{"compound": "LiTaWO6", "space_group": "P-42_1m, no. 113", "system": "(001) surface plane", "method": "r²SCAN+rVV10", "ionization potential [eV]": 6.8}
{"compound": "Y2GaSe", "space_group": "P6_3/mmc, no. 194", "method": "r²SCAN+rVV10", "density ρ [g cm⁻³]": 5.42, "decomposition energy (negative if stable) [meV per atom]": 163, "crystal binding energy relative to isolated atoms [eV atom⁻¹]": 4.90, "DOS(EF) [per eV per atom]": 0.51}
{"compound": "Cs4RhO5", "space_group": "P2_1/m, no. 11", "method": "DFT (r2SCAN)", "highest magnetic moment on any atom [Bohr magnetons]": 0.35, "magnetic polarization J [T]": 0.05}
{"compound": "Fe5Ge", "space_group": "C2/m, no. 12", "system": "(201) surface plane", "method": "DFT (r2SCAN)", "surface energy per unit area [J/m²]": 2.2}
{"compound": "double perovskite Sr2CuTeO6", "method": "r²SCAN+rVV10", "cell volume per atom [Å^3/atom]": 12, "measured": "volume 12.49 Å³/atom (diffraction)"}
{"compound": "SrCoOS", "space_group": "P6_3mc, no. 186", "system": "(21-30) surface plane", "method": "r²SCAN+rVV10", "surface energy per unit area [J/m²]": 0.9}
{"compound": "orthorhombic perovskite SrNbO3", "system": "interstitial sulfur atom (S_i)", "method": "DFT (r2SCAN)", "ΔV_rel(S_i) [Å³]": 15.7, "net cell magnetic moment change ΔM for one added S atom [Bohr magnetons]": 0.05}
{"compound": "TiV3", "space_group": "P4/nmm, no. 129", "method": "DFT (r2SCAN)", "bulk modulus B0 [GPa]": 123}
{"compound": "Al31NbO48", "space_group": "R3, no. 146", "method": "hybrid DFT (HSE06)", "calculated bandgap energy [eV]": 2.2}
{"compound": "V5Ge", "space_group": "Cmmm, no. 65", "system": "(100) surface plane", "method": "DFT (r2SCAN)", "surface energy per unit area [J/m²]": 2.5}
{"compound": "kyawthuite (BiSbO4)", "space_group": "C2/c", "method": "r²SCAN+rVV10", "cell volume per atom [Å^3/atom]": 13, "measured": "volume 12.86 Å³/atom (293 K, diffraction)"}
{"compound": "HfTiRh2", "space_group": "P4/mmm, no. 123", "method": "DFT (r2SCAN)", "modulus of rigidity [GPa]": 53, "Young's modulus [GPa]": 146}